When InBNP in P3m1 (at 8 GPa) is calculated with GGA-PBEsol (remark: without LO-TO splitting), the top zone-centre optical mode is 973 cm^-1.

We ran PBE+D3(BJ) on Hf₃ZrSe₅Te₃ in Pm ((001)-plane biaxial strain: -4.5%, cell clamped out of plane) and found that its ΔE vs. the undeformed cell is 37.74 meV per atom and its average of the two in-plane principal stresses (tension taken as positive) is -5.522 GPa.

We ran LDA on PtNiAl2 in Pmn21 and found that its N(E) within ~0.2 eV of EF is 0.355 states/eV per atom.

We ran HSE on elpasolite Cs₂NaScBr₆ in Fm3̄m and found that its computed bandgap is 4.6 eV.

We ran GGA-PBE on spinel Ge₃N₄ and found that its computed bandgap is 1.9 eV.

When CdAs in Pbca (+1.6% (001) biaxial strain) is calculated with PW91 (remark: doubtful: the gap is so narrow that the bands may be crossed or inverted), the computed min. direct gap is 0.330 eV.

We ran r²SCAN on Nb₃TaO₈ in C222 (-1% (100) biaxial strain) and found that its ΔE vs. the undeformed cell is 2.097 meV per atom and its average of the two in-plane principal stresses (tension taken as positive) is -2.576 GPa.

When PdMoS₄ in Imma is calculated with PET-MAD-S 1.6 (machine-learned potential), the Voigt–Reuss–Hill shear modulus is 20.28 GPa, the Hill Young's modulus EH is 53.09 GPa, the polycrystalline Poisson's ratio ν (Hill average) is 0.309, the polycrystalline longitudinal sound velocity is 3.927 km/s, the polycrystalline shear wave velocity is 2.065 km/s and the Debye temperature from elastic wave velocities is 256.6 K.

We ran LDA on Ge₅C₃ in P4̄3m and found that its enthalpy of formation is 0.6 eV per atom.

We ran HSE06@PBE on KNaH2O2 in Pm (on the lattice of RbNaH2O2) and found that its computed min. direct gap is 4.368 eV.

When a sheet of Sc2Sb2Se3Te3 is calculated with GGA-PBE, the computed bandgap is 0.8 eV.

We ran MACE-MPA-0 (machine-learned potential) on HfZr3O8 in P-4m2 and found that its atomic volume is 12 A^3/atom.

When Ni₂TeO in P4/mmm is calculated with GGA-PBE (remark: not the ground state), the N(E) within ~0.2 eV of EF is 0.843 states/eV per atom, the mean Fermi speed is 4.338 10⁵ m/s, the spin polarisation near the Fermi level is -19.72 % and the maximum local spin moment is 0.771 μ_B.

We ran AM05 on SnWO₅ in I4mm and found that its computed bandgap is 2.1 eV.

When Mg₆ZnO₇ in R3̄m is calculated with PBEsol+D3(BJ) (remark: doubtful: it includes the strain energy of another functional's geometry), the enthalpy of formation is -2.7 eV per atom.

We ran r²SCAN on rock-salt SrS in Fm3̄m and found that its computed min. direct gap is 3.384 eV. In experiments on SrS (Fm-3m), the smallest direct gap is 4.83 eV (NaCl structure, 2 K, at X).

We ran SevenNet-0+D3(BJ) (machine-learned potential) on MgBi2TiO6 in R-3 (-1.5% biaxial strain in the (0001) plane) and found that its ΔE vs. the undeformed cell is 4.767 meV per atom and its average of the two in-plane principal stresses (tension taken as positive) is -4.239 GPa.

We ran GGA-PBEsol on InScO₃ in P6₃/mmc (with the lattice vectors of InGaO₃) and found that its average distance from each atom to its closest neighbor is 2.011 Å and its average Sc-site bond length (5 nearest neighbors) is 1.963 Å.

When TiN is calculated with LDA, the atomic volume is 9 A^3/atom. Measurements on TiN (Fm-3m) find a volume of 9.49 Å³/atom (diffraction).

When an ultrathin sheet of VSn₂PtS₈ (+1.6% in-plane biaxial strain) is calculated with LDA, the average distance from each atom to its closest neighbor is 2.379 Å, the thickness between the outermost atoms is 2.887 Å, the minimum first-shell distance around Pt is 2.354 Å and the distance from platinum to the furthest atom in its first coordination sphere is 2.376 Å.

We ran PET-OMat-S (machine-learned potential) on SnBi in I4̄m2 and found that its atomic volume is 32 A^3/atom.

When CdZnTe₂ in Pmn2₁ (+1% (001) biaxial strain) is calculated with bond-order (force field), the atomic volume is 31 A^3/atom.

We ran PET-OMat-S (machine-learned potential) on TiWO₅ in Amm2 (remark: without LO-TO splitting) and found that its top zone-centre optical mode is 807 cm^-1.

We ran PET-MAD-S 1.6 (machine-learned potential) on Ag2GaSn in P-6m2 and found that its enthalpy of formation is 0.1 eV per atom.

We ran GGA-PBE on SiGeC₄P₈ in P4̄3m and found that its atomic volume is 56 A^3/atom.

We ran LDA on HfSi₇C₄Ge₄ in P3m1 and found that its N(E) within ~0.4 eV of EF is 0.295 states/eV per atom.

We ran r2SCAN+rVV10+SOC on trigonal Te in P3₁21 (at 1.5 gigapascals) and found that its computed bandgap is 0.0 eV. In experiments on Te (P3121) at ambient pressure, the band gap is 0.33 eV (298 K).

When Mg₃Cd₄HgTe₈ in Pm is calculated with LDA, the volumetric mass density is 5.491 g/cc, the average distance from each atom to its closest neighbor is 2.769 Å, the lattice parameter a is 7.825 Å, the unit-cell edge length b is 4.543 Å, the lattice constant c is 14.84 Å and the β (conventional cell) is 90.00 deg.

When RhCo in R3̄m (ε_[112̄0] = -1%, uniaxial) is calculated with GGA-PBE, the lattice constant c is 12.76 Å, the volumetric mass density is 10.47 g/cc, the average distance from each atom to its closest neighbor is 2.615 Å, the minimum first-shell distance around Rh is 2.615 Å, the distance from rhodium to the furthest atom in its first coordination sphere is 2.649 Å and the average strain perpendicular to the loading direction is 0.267 %.

When Ge₅S₃Te₂ in I4/mmm is calculated with SevenNet-0 (machine-learned potential), the enthalpy of formation is -0.1 eV per atom.

When LaYScBiO₆ in Pm is calculated with optB86b-vdW, the harmonic average of the effective mass of holes over crystal directions is 2.393 mₑ.

We ran SevenNet-0+D3(BJ) (machine-learned potential) on Sn₂GeSe₆ in P3̄1m (at 4.5 gigapascals) and found that its atomic volume is 22 A^3/atom.